First-principles data

Within optPBE-vdW, niobium tetrafluoride (NbF4) (space group I4/mmm) is found to have a formation energy of -3.10 eV per atom.

Within r2SCAN meta-GGA, Na2CdSiSe2S2 (space group C2) is found to have a formation energy of -0.99 eV per atom.

Experimentally, Ti3Al (P63/mmc) has a formation enthalpy of -100 kJ/mol. Ti3Al (space group I4/mmm) was studied in HSE06 hybrid DFT (remark: doubtful: it includes the strain energy of another functional's geometry), where its formation energy equals -0.26 eV per atom.

the strontium tin telluride Sr2SnTe3 (space group C2/c) was studied in PET-MAD-S 1.6 (machine-learned potential), where its formation energy equals -1.44 eV per atom.

Within MACE-MPA-0 (machine-learned potential), Co3Cu (space group R-3m) is found to have a formation energy of 0.06 eV per atom.

Within PET-OMat-S (machine-learned potential), the lead strontium hafnium sulfide PbSrHfS4 (space group Cmmm) is found to have a formation energy of -1.33 eV per atom.

the palladium tin selenide PdSnSe4 (space group P2/m) was studied in TM (remark: doubtful: it includes the strain energy of another functional's geometry), where its formation energy equals -0.36 eV per atom.

Within DFT-LDA, a sheet of Sb2SeTe2 (space group P-1) (1 layer) (remark: doubtful: it includes the strain energy of another functional's geometry) is found to have a formation energy of -0.09 eV per atom.

Within r2SCAN+rVV10, ordered Sn0.875Ge0.125Te (space group Cm) (remark: doubtful: it includes the strain energy of another functional's geometry) is found to have a formation energy of -0.23 eV per atom.

Within HSE06 hybrid DFT, LaRhPdSbAs (space group P4/nmm) (remark: doubtful: it includes the strain energy of another functional's geometry) is found to have a formation energy of -1.22 eV per atom.

Within PET-OMat-S (machine-learned potential), Hf4Ir3RhCo4Ga4 (space group P-43m) is found to have a formation energy of -0.65 eV per atom.

Within rVV10, In2PbF4 (space group I4/mmm) is found to have a formation energy of -2.13 eV per atom.

WMoSeTe3 (space group Pm) was studied in rev-vdW-DF2, where its formation energy equals -0.24 eV per atom.

ordered SrMg0.5Zn0.5Bi2 (space group I-4m2) was studied in SevenNet-0 (machine-learned potential), where its formation energy equals -0.52 eV per atom.

the Ta-Nb-Ga compound TaNb4Ga3 (space group I4/mcm) was studied in HSE06 hybrid DFT (remark: doubtful: it includes the strain energy of another functional's geometry), where its formation energy equals -0.42 eV per atom.

Within r2SCAN+rVV10, Zr4FeGa (space group P4/mcc) is found to have a formation energy of -0.23 eV per atom.